DFT results

| compound | symmetry | case | method | remark | result | measured |
|---|---|---|---|---|---|---|
| Pt | Fm-3m | - | GFN1-xTB (tight binding) | - | atomic volume 17.3 Å³ per atom | volume = 15.09 Å³/atom (diffraction) |
| trigonal ScGa$_{3}$Al$_{2}$P$_{6}$ | P3m1, #156 | - | PBE | - | enthalpy of formation -0.58 eV per atom | - |
| monoclinic ZrTa$_{2}$SnS$_{8}$ | P2, #3 | - | rev-vdW-DF2 | - | enthalpy of formation -1.11 eV per atom | - |
| WMoTe4 | Pmmn | -1.5% uniaxial strain along [001] | rVV10 | - | maximum distance from Mo to its first-shell neighbors 2.765 Å; average transverse strain 0.314 % | - |
| CuPt-type InGaP$_{2}$ | - | biaxially strained by +3% in the (0001) plane, cell otherwise fixed | PBE+D3(BJ) | - | theoretical bandgap 0.40 eV | unstrained Ga0.5In0.5P (CuPt-ordered, R3m): band gap = 1.85 eV (298 K, ordered alloy, smallest gap observed) |
| GeSb$_{2}$Se$_{4}$ | - | two-dimensional structure | PBE | doubtful: the gap is so narrow that the bands may be crossed or inverted | theoretical direct gap E$_{g}$,dir 0.388 eV | - |
| Cd2Zn6S5Se3 | P3m1 | +1.5% biaxial strain in the (11-20) plane | PBE | - | average electron effective mass 0.12 mₑ | - |
| orthorhombic Fe$_{2}$NF$_{2}$Cl | Pmmm, #47 | - | PBEsol | not the ground state | near-Fermi-level density of states (DOS, window half-width ≈ 0.2 eV) 0.832 states/eV per atom; spin polarization near the Fermi level -26.27 %; maximum spin magnetic moment on a single atom 2.000 μ_B | - |